First-principles data

PBE run on CaH4HgO4, 2D sheet finished: vertical distance between the top and bottom atoms = 4.209 Å, unit-cell edge length a = 3.674 Å, b-axis length = 6.304 Å, average Hg-site bond length (6 nearest neighbors) = 2.439 Å
PBEsol run on 4H-SiC (P63mc), +1% biaxial strain in the (11-20) plane (remark: without LO-TO splitting) finished: highest-frequency Γ mode without LO–TO splitting = 885 1/cm [lab value: unstrained SiC (3-layer polytype, F-43m): highest zone-centre phonon = 795 cm⁻¹ (Raman)]
SCAN run on TiNbSi2 (Pmmm) (remark: doubtful: it includes the strain energy of another functional's geometry) finished: formation energy = -0.44 eV/atom
HSE06@PBE run on SnMg4SiO8 (P3m1), ε = +1.5% along [0001], all other strain components zero finished: theoretical Eg = 4.61 eV